compound & space group & system & method & remark & result & lab value \\
\hline
tetragonal BiOS2Sc & P4/nmm & - & PBE+D3(BJ) & - & cell volume per atom 19.8 A^3/atom & - \\
monoclinic S4Tl2ZnZr & C2/m & +3% biaxial strain in the (001) plane & PET-MAD-S 1.6 (machine-learned potential) & - & energy difference ΔE with respect to the unstrained lattice 6.205 meV atom⁻¹; mean in-plane normal stress in the tension-positive convention 1.382 GPa & - \\
rhombohedral AlInO3 & R3m & -2% biaxial strain in the (11-20) plane & r2SCAN+rVV10 & - & energy difference ΔE with respect to the unstrained lattice 9.204 meV atom⁻¹; mean in-plane normal stress in the tension-positive convention -6.522 GPa & - \\
trigonal Au2PbS5Sn & P3m1 & - & vdW-DF-cx & - & E_f -0.25 eV atom⁻¹ & - \\
GeSi7C7Sn & P3m1 & - & MACE-MPA-0 (machine-learned potential) & without LO-TO splitting & highest phonon wavenumber at q = 0 (without LO–TO splitting) 828 cm-1 & - \\
tetragonal BrCl2Na3 & I4/mmm & - & DFT-PBE & - & cell volume per atom 24.5 A^3/atom & - \\
monoclinic BiPb & C2/m & +0.8% biaxial strain in the (001) plane & DFT (LDA) & - & average DOS within approximately ±0.2 eV of the Fermi level 0.545 states/eV per atom & - \\
CsFe2SiAs & I4mm & - & PET-OMat-S (machine-learned potential) & doubtful: it relaxed to a cell whose proportions differ from the given one's by over 8% & cell volume per atom 22.5 A^3/atom & - \\
Hf2GaAl & Cmmm & +1% biaxial strain in the (010) plane & PET-OMAD-S (machine-learned potential) & - & energy difference ΔE with respect to the unstrained lattice 2.515 meV atom⁻¹; mean in-plane normal stress in the tension-positive convention 1.916 GPa & - \\
MgCd2SnO4 & P3m1 & on the lattice of MgCd2ZnO4 & DFT-PBE & - & average DOS within approximately ±0.2 eV of the Fermi level 0.105 states/eV per atom & - \\
GeSb4SnTe8 & - & 2D form & PET-OMAD-S (machine-learned potential) & - & E_f -0.12 eV atom⁻¹ & - \\
trigonal O2Si & P3121 & +3.6% biaxial strain in the (0001) plane, other dimensions held & DFT (LDA) & - & average nearest-neighbor distance 1.615 Å; min. Si–1NN distance 1.615 Å; d_max from Si to its first coordination shell 1.618 Å & - \\
orthorhombic AsBaBrPb & Pmm2 & - & TPSS & - & calculated minimum direct band gap 1.161 eV & - \\
monoclinic AsMoP & Cm & - & DFT-PBEsol & - & E_f -0.44 eV atom⁻¹ & - \\
monoclinic ordered SnS1.5Se0.5 & Pm & - & PBE+D3(BJ) & doubtful & electron effective mass 0.35 m0 & - \\
monoclinic C5Nb6 & - & - & DFT-PBEsol & - & lattice parameter a 5.449 Å; lattice parameter b 9.416 Å; unit cell dimension c 5.435 Å; calculated density 7.808 g/cm^3; average nearest-neighbor distance 2.134 Å; β (conventional cell) 109.6 deg & a = 5.447, b = 9.435, c = 5.447 Å (diffraction, on the paper's own axes) \\